Simulation summary

| crystal | space group | system | method | remark | result | expt. |
|---|---|---|---|---|---|---|
| Dy₄NiGa₁₂ | Im-3m | - | r2SCAN meta-GGA | - | electron-phonon resistivity at 300 K 26 μΩ·cm | - |
| Rb4MnBr6 | R-3c | at 300 K | r²SCAN+U+rVV10 | - | third-order force as a percentage of the second-order force for classical thermal displacements 29; percent of heat-carrying phonon scattering due to four-phonon processes 11; 100 × κC/(κP + κC) 37 | - |
| Cu₂InAlSe₂S₂ | C2 | - | r2SCAN meta-GGA | - | second-order elastic constant C11 120 GPa; second-order elastic constant C12 61.2 GPa; second-order elastic constant C13 37.8 GPa; second-order elastic constant C22 97.5 GPa; second-order elastic constant C23 61.3 GPa; second-order elastic constant C33 117 GPa | - |
| C₂₄H₂₀BRb | I-42m | conduction electrons | HSE06 + SOC | - | thermoelectric power at 600 K and a carrier density of 1e+18 cm⁻³ -696 μV/K; thermoelectric power at 600 K and a carrier density of 1e+19 cm⁻³ -498 μV/K; thermoelectric power at 600 K and a carrier density of 1e+20 cm⁻³ -300 μV/K; thermoelectric power at 600 K and a carrier density of 1e+21 cm⁻³ -105 μV/K | - |
| CaYBiSe₄ | P2/m | - | r²SCAN and r²SCAN+rVV10 | - | low-frequency dielectric constant 20 | - |
| InAl₂As₃ | Cc | at 600 K | r²SCAN+rVV10 | - | lattice thermal conductivity along the a axis within a single 100 nm grain 4.2 W/m·K; phonon thermal conductivity in the b direction inside one 100 nm grain 3.5 W/m·K; intragranular κ_lat along the c axis (grain size 100 nm) 4.1 W/m·K | - |
| WO3 | P4/nmm | - | r²SCAN + SOC | The undoped crystal's own electrons and holes change the coefficient by 10 μV/K or more up to 10¹⁸ per cm³ at 600 K and up to 10¹⁹ at 900 K, and the second set's often at heavier doping and lower temperature too. Those values, of which some even have their sign reversed, hang on the gap, and on giving electrons and holes the same relaxation time. r2SCAN usually makes a gap too narrow. HSE06 gives these bands a gap of 1.70 eV | undoped electrical conductivity over relaxation time along the a axis at 600 K 0.0058 ×10¹⁸ per Ω m s; undoped electrical conductivity over relaxation time along the a axis at 900 K 0.16 ×10¹⁸ per Ω m s; c-axis electrical conductivity per relaxation time σ/τ of the undoped material at 600 K 1e-05 ×10¹⁸ per Ω m s; c-axis electrical conductivity per relaxation time σ/τ of the undoped material at 900 K 0.00060 ×10¹⁸ per Ω m s | - |
| chalcopyrite AgGaS₂ | I-42d | at 300 K | r2SCAN meta-GGA | - | κ_lat (a axis) 1.1 W/m·K; κL along b 1.1 W/m·K; lattice thermal conductivity along the c axis 0.95 W/m·K | thermal conductivity 1.5 W/(m K) (in the basal plane, 300 K), thermal conductivity 1.4 W/(m K) (along c, 293 K) |